{"compound": "HfZr3O8", "space_group": "P-42m", "method": "vdW-DF", "volume [Å³ per atom]": 11.9}
{"compound": "HgSO4", "space_group": "Pmn21", "system": "(100) surface, 16.4 Å film", "method": "PBE", "electron affinity [eV]": 6.02}
{"compound": "HfVS4", "space_group": "P2/m", "system": "2D sheet, 1 layer", "method": "PBE", "remark": "doubtful: it includes the strain energy of another functional's geometry", "formation energy [eV per atom]": -1.22}
{"compound": "Ru", "system": "(0001) facet, 8.5 Å film", "method": "PET-MAD-S 1.6 (machine-learned potential)", "surface energy [J/m²]": 2.75}
{"compound": "Hf3N4", "space_group": "Fd-3m", "system": "neutral H interstitial, 28-atom cell, N-rich", "method": "PBE", "remark": "doubtful: it includes the strain energy of another functional's geometry", "formation energy [eV]": 0.98}
{"compound": "Mo3ReS8", "space_group": "Pmm2", "method": "r2SCAN", "remark": "doubtful: the average over energy may be far from the value at the Fermi level itself, and can even change the other way", "density of states within about 0.4 eV of the Fermi level [states/eV per atom]": 0.229}
{"compound": "rock salt AgCl", "space_group": "Fm-3m", "system": "(1 1 0) facet, 15.4 Å film", "method": "PBEsol", "mean distance to the nearest neighbour [Å]": 2.661, "distance between the film's outermost nuclei [Å]": 13.60, "shortest distance between two atoms [Å]": 2.608}
{"compound": "HfZr2TiO8", "space_group": "I-4", "system": "neutral Hf-on-Zr antisite defect (4-fold site), 24-atom cell, from the pure elements", "method": "PBEsol", "remark": "doubtful", "formation energy [eV]": -0.30}
{"compound": "CdCl2-type NiCl2", "space_group": "R-3m", "system": "2D sheet, 1 layer", "method": "rev-vdW-DF2", "electron affinity [eV]": 5.68}
{"compound": "Sb", "space_group": "C2/m", "system": "substitutional Ge impurity, under +0.75% of biaxial strain in the (11-20) plane, 6.25% Ge", "method": "PBE", "remark": "doubtful", "density of states within about 0.4 eV of the Fermi level [states/eV per atom]": 0.255}
{"compound": "vacancy-ordered double perovskite Rb2SnCl6", "space_group": "Fm-3m", "method": "PBEsol", "formation energy [eV per atom]": -1.55, "experimental value": "formation enthalpy -1529 kJ/mol (powder, 298 K, solution calorimetry)"}
{"compound": "PbBrI", "space_group": "R3m", "system": "2D sheet, 2 layers", "method": "rev-vdW-DF2", "remark": "doubtful", "ionization energy [eV]": 6.52}
{"compound": "LiTaO3", "space_group": "R-3c", "method": "PBE", "formation energy [eV per atom]": -2.70, "experimental value": "LiTaO3 (hexagonal, R3c): formation enthalpy -1419.2 kJ/mol (298 K)"}
{"compound": "Ti5CN4", "space_group": "R-3m", "method": "WC", "density of states within about 0.4 eV of the Fermi level [states/eV per atom]": 0.386}
{"compound": "Ta2W2Mo", "space_group": "Cm", "method": "PET-OMat-S (machine-learned potential)", "formation energy [eV per atom]": -0.09}
{"compound": "ScAlIn2O6", "space_group": "R3", "method": "PBE", "formation energy [eV per atom]": -2.37}
{"compound": "CaCuP", "space_group": "P6_3/mmc", "method": "PET-MAD-S 1.6 (machine-learned potential)", "formation energy [eV per atom]": -1.00}
{"compound": "rock salt NiH", "system": "(0 0 1) facet, 11.0 Å film", "method": "LDA", "remark": "doubtful", "density of states within about 0.2 eV of the Fermi level [states/eV per atom]": 0.469}
{"compound": "CoNi3GeSi3", "space_group": "Pm", "method": "PBEsol", "mean distance from Ni to its 10 nearest neighbours [Å]": 2.492, "mean distance from Co to its 10 nearest neighbours [Å]": 2.462}
{"compound": "In3GaS4", "space_group": "Cm", "system": "2D sheet, 2 layers", "method": "rev-vdW-DF2", "remark": "doubtful", "electron affinity [eV]": 5.10}
{"compound": "Hf3Si3N8", "space_group": "R3", "system": "neutral missing N atom (next to 1 Si), 28-atom cell", "method": "PBEsol", "mean outward shift of the defect site's first shell of neighbours [Å]": -0.094, "largest shift of a host atom [Å]": 0.564}
{"compound": "KMgSb", "space_group": "P4/nmm", "method": "PBE", "volume [Å³ per atom]": 32.6, "experimental value": "volume 31.65 Å³/atom (diffraction)"}
{"compound": "In3GaAs4", "space_group": "Cm", "system": "(0 1 0) facet, 10.6 Å film", "method": "PET-OMAD-S (machine-learned potential)", "surface energy [J/m²]": 0.53}
{"compound": "Cs2PbSnICl5", "space_group": "Pmmm", "method": "PBEsol", "hole mass (harmonic mean over directions) [m_e]": 0.145}